First-principles data

| formula | symmetry | system | method | theoretical band gap [eV] | observed |
|---|---|---|---|---|---|
| (001) monoclinic MgY2Te4 surface | C2/m, no. 12 | 13.1 Å thick layer | r2SCAN meta-GGA | 0.35 | - |
| (101) tetragonal Sc3Pt2In surface | P4/mmm, no. 123 | 12.6 Å thick layer | HISS | 0.00 | - |
| (010) orthorhombic Y3Ir surface | Pnma, no. 62 | 9.2 Å thick layer | r2SCAN+SOC | 0.00 | bulk Y3Ir (Pnma): band gap 0 eV (metallic, no gap) |
| tetragonal RbKNaReO4 | I-4, no. 82 | - | SCAN+rVV10 | 2.07 | - |